compound & symmetry & case & theory & remark & result & experimental value \\
\hline
In5AlN6 & Cm & - & HSE06@PBE & - & calculated band gap 1.1 eV & - \\
B11 TiAg & - & +2.25% strain applied along the [001] axis & EAM (force field) & - & V/N 18 Å3/atom & unstrained TiAg (P4/mmm): volume 17.17 Å³/atom (diffraction) \\
Ag$_{11}$CuSn$_4$ & Fmm2, No. 42 & - & r²SCAN+SOC & - & D(E) averaged from about 0.4 eV below to about 0.4 eV above E$_F$ 0.244 states/eV per atom & - \\
tetragonal Sr$_2$NiWO$_6$ & - & - & PBEsol+U & not the ground state & V/N 12 Å3/atom & volume 12.22 Å³/atom (diffraction) \\
Ba2PNbO6 & P4/mmm & on the lattice of Ba2AsNbO6 & PBE & - & calculated band gap 0.0 eV & - \\
C & Fd-3m, No. 227 & +4.5% strain applied along the [001] axis & PET-MAD-S 1.6 (machine-learned potential) & - & V/N 6 Å3/atom & unstrained C (Fd-3m): volume 5.67 Å³/atom (323 K, diffraction) \\
InAlO$_3$ & Pm-3m, No. 221 & - & PBE & - & formation energy per atom -1.8 eV per atom & - \\
Ta2HfN3 & P-6m2 & - & PBE & - & V/N 11 Å3/atom & - \\
PbSrHf$_2$O$_6$ & P4mm, No. 99 & - & PBEsol & - & calculated lowest direct bandgap 3.353 eV & - \\
HgSiSb$_2$ & R3m, No. 160 & at 3 GPa & LDA & - & V/N 28 Å3/atom & - \\
LuB4 & P4/mbm & - & r²SCAN & - & V/N 10 Å3/atom & - \\
defect chalcopyrite ZnIn$_2$Te$_4$ & - & - & r²SCAN & - & V/N 34 Å3/atom & - \\
TaReS2Te2 & P3m1 & -1.5% biaxial strain in the (0001) plane & PBE+D3(BJ) & - & D(E) averaged from about 0.2 eV below to about 0.2 eV above E$_F$ 0.883 states/eV per atom; strain energy 3.829 meV per atom; mean in-plane stress σ$_∥$ (positive = tensile) -1.856 GPa & - \\
SrAl2HfO6 & I-42m & - & PBEsol & - & hole conductivity effective mass (directional harmonic mean) 0.964 m_e & - \\
Li$_2$La & Fd-3m, No. 227 & - & PBEsol & - & unit-cell edge length a 8.466 Å; density 3.345 g/cm3; average nearest-neighbour interatomic distance 3.165 Å & - \\
SbNb$_2$AsO$_{10}$ & Pm, No. 6 & - & PET-OMAD-S (machine-learned potential) & - & lowest zone-centre optic mode frequency (negative when imaginary) 24.47 cm^-1 & - \\
Hf$_3$Mo$_3$Sn$_2$ & R32, No. 155 & - & SevenNet-l3i5 (machine-learned potential) & - & second-order elastic constant C$_{44}$ 60.29 GPa; ν (Hill average) 0.357; longitudinal acoustic velocity (polycrystalline average) 4.217 km/s; transverse sound velocity v$_t$ of the polycrystalline aggregate 1.987 km/s; elastic-constant Debye temperature T$_D$ 249.8 K & - \\
FeSi-type RuSi & - & - & PBEsol & - & V/N 13 Å3/atom & - \\
LiLaCdP$_2$ & Pmmm, No. 47 & - & PBEsol & - & formation energy per atom -0.8 eV per atom & - \\
GaAl5N6 & P31m & +1% biaxial strain in the (11-20) plane & HSE06@PBE & - & calculated band gap 4.8 eV & - \\
Ge5Si7 & P3m1 & - & HSE06 & - & calculated lowest direct bandgap 1.395 eV & - \\
ordered Al$_{0.5}$Ga$_{0.5}$Bi & P-4m2, No. 115 & - & PBE & doubtful & Fermi-surface average of v$_F$ 6.178 10⁵ m/s & - \\
inverse perovskite La$_3$InN & - & (001) biaxial strain, ε = -3% & PBEsol & - & calculated band gap 0.0 eV & - \\
Mg$_2$AsTe$_2$ & P6$_3$/mmc, No. 194 & at 1.5 GPa & PBE & - & D(E) averaged from about 0.2 eV below to about 0.2 eV above E$_F$ 0.640 states/eV per atom & - \\
V$_2$S$_5$ & Pbam, No. 55 & at 1.5 GPa & PBE & - & D(E) averaged from about 0.4 eV below to about 0.4 eV above E$_F$ 0.562 states/eV per atom; enthalpy difference with respect to the I4/mmm structure -110.0 meV per atom & - \\
WMoTe4 & P-6m2 & at 3 GPa & rev-vdW-DF2 & - & V/N 24 Å3/atom & - \\
ordered Ga$_{1.5}$Al$_{0.5}$O$_3$ & R32, No. 155 & ordered, space group R32, 50% unlike pairs & MACE-MPA-0 (machine-learned potential) & - & V/N 10 Å3/atom & - \\
W3Mo2Si10 & C2/m & - & PBE & - & calculated band gap 0.0 eV & - \\
Sr2PbHf3O9 & P4/mmm & - & PBE & - & V/N 14 Å3/atom & - \\
ordered Zn$_{0.875}$Hg$_{0.125}$S & P3m1, No. 156 & - & MACE-MPA-0 (machine-learned potential) & without LO-TO splitting & maximum zone-center phonon frequency (no LO-TO splitting) 307 cm^-1 & - \\
Hf$_2$TiS$_3$Se$_3$ & P3m1, No. 156 & - & PBE+D3(BJ) & doubtful: the gap is so narrow that the bands may be crossed or inverted & calculated lowest direct bandgap 0.228 eV & - \\
CuBF$_4$ & Cmcm, No. 63 & - & RPBE & doubtful: it includes the strain energy of another functional's geometry & formation energy per atom -2.1 eV per atom & - \\